Computed values

| crystal | space group | experiment | method | volume [Å³ per atom] |
|---|---|---|---|---|
| Th₃Pt | Pnma | - | DFT (r2SCAN) | 29.2 |
| PbTi2O6 | C2/m | - | HSEsol | 11.6 |
| MnPd₄Au₃ | I4/mmm | - | DFT (r2SCAN) | 15.8 |
| weberite-type La₃TaO₇ | - | - | r²SCANh | 14.9 |
| Ca₂Co₁₂P₇ | P-6 | volume = 12.17 Å³/atom (diffraction) | DFT (r2SCAN) | 11.8 |
| GaSiO3 | P-31m | - | DFT (PBEsol) | 11.5 |
| Cu3PS4 | Pmn21 | volume = 17.52 Å³/atom (diffraction) | HSE06+D3 | 16.8 |
| U3P2S | P-3m1 | - | DFT (r2SCAN) | 22.8 |
| TlCuTiSe₃ | Cmcm | - | hybrid DFT (HSE06) | 22.6 |
| Tl₂SiSe₃ | P-1 | - | r²SCAN+rVV10 | 28.5 |
| Li4Ni3Ti3Nb2O16 | P1 | - | r²SCAN+U | 10.8 |
| Ge₄Se₉ | Pca2₁ | volume = 28.94 Å³/atom (291 K, diffraction) | r²SCAN+D4 | 29.7 |
| YB₁₂ | Fm-3m | volume = 8.11 Å³/atom (diffraction) | DFT (r2SCAN) | 8.1 |
| InGaAsP | R3m | - | DFT (r2SCAN) | 24.3 |
| Sc₄Ag₃Zn | P4/mmm | - | DFT (PBEsol) | 19.0 |
| BaBi2O4 | C2/m | - | HSE06+D3 | 18.2 |